SrGaGeH [#156] was studied in DFT-PBE, where its volume equals 19.7 Å³/atom.
In2AlP3 [#156] was studied in PET-OMAD-S (machine-learned potential), where its volume equals 23.7 Å³/atom.
Within DFT-PBEsol, HfGeSi2O8 [#12] is found to have a volume of 9.3 Å³/atom.
MgBe2As2 [#164] was studied in r2SCAN+D4, where its volume equals 15.7 Å³/atom.
Within DFT-PBEsol, Ni2In3 [#164] (+0.5% (11-20) biaxial strain) is found to have a volume of 17.3 Å³/atom. As measured, unstrained Ni2In3 (P-3m1) has a volume of 17.65 Å³/atom (diffraction).
Sn2SSe [#25] was studied in DFT-PBE, where its volume equals 26.9 Å³/atom.
In5Al2P2As5 [#160] (+2% [0001] uniaxial strain) was studied in GFN1-xTB (tight binding), where its volume equals 25.6 Å³/atom.
FeAu2Ni [P4/mmm] was studied in DFT-PBE (remark: not the ground state), where its volume equals 14.9 Å³/atom.